First-principles data

Ga5PAs4 [I-4], +1.5% biaxial strain in the (001) plane by WC => volume per atom 22.9 Å3/atom
SiGe₃O₈ [Cmmm, no. 65] by RPBE => volume per atom 9.5 Å3/atom
Sc₂MgCdIn₂O₈ [Pm, no. 6] by PBEsol => volume per atom 13.1 Å3/atom
ZnGePAs [I2₁2₁2₁, no. 24], +1% uniaxial strain along [010] by GLLB-SC => theoretical smallest valence-to-conduction band gap at the same k-point 1.011 eV
PdNi2 [P-3m1] by PBEsol => volume per atom 12.0 Å3/atom
Cd₂Zn₆S₆TeSe [Pm, no. 6], +3% biaxial strain in the (100) plane, other dimensions held by HSE06@PBE => theoretical smallest valence-to-conduction band gap at the same k-point 1.377 eV
CsCl-type HfRu, -3% biaxial strain in the (110) plane by PW91 (remark: without LO-TO splitting) => maximum zone-center phonon frequency (no LO-TO splitting) 188 cm^-1
InGaSe₂ [P3̄m1, no. 164] by PBE+D3(BJ) => E_f -0.49 eV per atom
MnNiZn₂Te₄ [Pmm2, no. 25], -1% biaxial strain in the (001) plane by PET-OMat-S (machine-learned potential) => total energy per atom referenced to zero strain 0.622 meV/atom, mean in-plane stress σ∥ (positive = tensile) -0.356 GPa
Ca₃P₄ [Fdd2, no. 43] by HSE06@PBE => theoretical smallest valence-to-conduction band gap at the same k-point 1.797 eV
ZrGeSi₂O₈ [Imm2, no. 44] by rigid-ion Morse (force field) (remark: without LO-TO splitting) => maximum zone-center phonon frequency (no LO-TO splitting) 1086 cm^-1
NiPtAl₃ [P3m1, no. 156] by PBE => density of states within about 0.2 eV of the Fermi energy 0.212 states/eV per atom
MoVC₂ [R3̄m, no. 166] by PET-OMat-S (machine-learned potential) => volume per atom 9.7 Å3/atom
cadmium chloride [Pnnm, no. 58] by HSE06@PBE => theoretical band gap Eg 3.90 eV; vs lab value: CdCl2 (R-3m): band gap = 6.4 eV (single crystal, near-normal-incidence reflectance)
HfRuC [P6̄2m, no. 189] by vdW-DF => theoretical band gap Eg 0.00 eV
Tl₂SnTe₃ [C2/m, no. 12], +2.4% biaxial strain in the (001) plane by rev-vdW-DF2 => length of lattice vector a 24.95 Å, length of lattice vector b 4.468 Å, c 7.897 Å, crystallographic density Dx 6.881 g/cm3, average nearest-neighbor distance ⟨dNN⟩ 3.004 Å, shortest Te nearest-neighbour distance 2.764 Å; vs lab value: unstrained Tl2SnTe3 (orthorhombic, Pnma): density = 7.6 g/cm³ (calculated from lattice parameters, X-ray density)